First-principles data

Compound & Space group & System & Method & Remark & Result & experiment \\
\hline
Sc2InGa2N5 & R-3m & lattice fixed to that of Sc2InAl2N5 & PBE & doubtful & reciprocal of the direction-averaged inverse hole effective mass 0.463 m_e & - \\
Sr3MgNb2O9 & P-3m1 & - & PBE & without LO-TO splitting & highest optical phonon frequency at Γ 815 cm-1 & - \\
orthorhombic Ag3Sn & - & (010) plane strained biaxially by +4.5%, remaining dimensions unchanged & PBE & doubtful & E_strained − E_unstrained 41.27 meV atom⁻¹ & - \\
BaAl2ZrO6 & P4/mmm & - & r2SCAN & - & reciprocal of the direction-averaged inverse hole effective mass 1.823 m_e & - \\
Al3NO3 & R-3m & [0001] axis strained by +2%, remaining dimensions unchanged & PBEsol & without LO-TO splitting & highest optical phonon frequency at Γ 824 cm-1 & - \\
HfNi2Si2 & I4/mmm & under 3 GPa & PBE & - & volume change -1.647 % & - \\
NaScF4 (sodium scandium tetrafluoride) & P-6 & - & r2SCAN & doubtful & electron band mass 8.30 m_e & - \\
Mo & Im-3m & - & r2SCAN & - & bulk elastic modulus 273 GPa & bulk modulus 272.5 GPa (bcc) \\
TiZrGe2 & P-6m2 & - & PBEsol & - & lowest optical-branch frequency at the BZ center (negative for an imaginary mode) 76.00 cm-1 & - \\
Ge5Si7 & Cm & -1% biaxial strain parallel to (001) & PBEsol & - & calculated band gap 0.36 eV & - \\
Ag2PbSnSe4 & I-4 & +2.25% [110]/[001] shear strain & PBE & - & E_strained − E_unstrained 0.012 meV atom⁻¹; stress in shear 0.008 GPa & - \\
GeBiInTe4 & P2 & - & PBE & - & density of electronic states g(E) within roughly 0.4 eV on either side of the Fermi level 0.223 states/eV per atom & - \\
BaSrHf2O6 & P4/mmm & - & AM05 & doubtful & reciprocal of the direction-averaged inverse hole effective mass 1.192 m_e & - \\
Ni6GeO8 & P6_3mc & - & PBE+U & - & total magnetic moment per atom 0.00 μB per atom & - \\
HfMoN2 & P-3m1 & [1-100] axis strained by +2.25%, remaining dimensions unchanged & SCAN & doubtful & average vF 3.417 10⁵ m/s & - \\
MnGa2O4 & Fd-3m & +3% uniaxial strain along [110] & LAK & - & total magnetic moment per atom 0.00 μB per atom & - \\
Ni2AsBi & P-6m2 & +1.5% biaxial strain parallel to (0001) & PBEsol & - & density of electronic states g(E) within roughly 0.2 eV on either side of the Fermi level 0.647 states/eV per atom; average vF 5.347 10⁵ m/s; E_strained − E_unstrained 2.494 meV atom⁻¹; mean in-plane normal stress in the tension-positive convention 1.628 GPa & - \\
Mg2STe & P3m1 & +1.2% biaxial strain in the (11-20) plane & GW (G₀W₀@PBE) & - & calculated band gap 2.54 eV & - \\
PtAl2 (platinum dialuminide) & P-3m1 & - & EAM (force field) & doubtful: it relaxed to a cell whose proportions differ from the given one's by over 8% & average volume per atom 15.4 Å³/atom & PtAl2 (Fm-3m): volume 17.20 Å³/atom (diffraction) \\
CsCl-type thallium bromide & - & - & HSE06@PBE & - & calculated band gap 2.27 eV & band gap 2.8 eV \\
MgSnN2 (magnesium tin nitride) & R3m & - & r2SCAN & - & elastic tensor component C44 50.18 GPa; polycrystalline Poisson's ratio ν (Hill average) 0.291; isotropic aggregate VP 6.479 km/s; S-wave velocity of the polycrystalline material 3.516 km/s; θD from elastic constants 483.8 K & - \\
CdHgSeTe & R3m & under 1 GPa & Stillinger-Weber (force field) & without LO-TO splitting & highest optical phonon frequency at Γ 245 cm-1 & - \\
ScInO3 & R32 & - & r2SCAN & - & average volume per atom 12.3 Å³/atom & - \\
MgMn2F10 & C2 & - & PBE+U & - & formation energy per atom -2.74 eV per atom & - \\
B2 MgSc & Pm-3m & - & r2SCAN & without LO-TO splitting & highest optical phonon frequency at Γ 269 cm-1 & - \\
BeCd2HgTe4 & Pm & - & SCAN & - & calculated Eg^dir 0.716 eV & - \\
HfZr3Au6In6 & I-42m & -2.4% biaxial strain parallel to (001) & PBE & - & density of electronic states g(E) within roughly 0.4 eV on either side of the Fermi level 0.637 states/eV per atom; mean in-plane normal stress in the tension-positive convention -3.623 GPa & - \\
ordered Sc0.5In0.5N & I4_1/amd & under 10 GPa & PBEsol & - & calculated band gap 1.73 eV & - \\
Ca3Ag2 & P4/mbm & - & PBE & - & bulk elastic modulus 32 GPa & - \\
Ru2NbN2 & R3m & lattice fixed to that of Hf2NbN2 & PBE & - & mean nearest-neighbour (NN) spacing 2.099 angstrom; mean first-shell distance at the Ru site 2.461 angstrom & - \\
SnBi2Te4 & - & atomically thin sheet & rev-vdW-DF2 & - & IP 5.18 eV & - \\
IrCo2Ni & Pmmm & +3.6% [010]/[001] shear strain & PBEsol & not the ground state & total magnetic moment per atom 1.01 μB per atom & - \\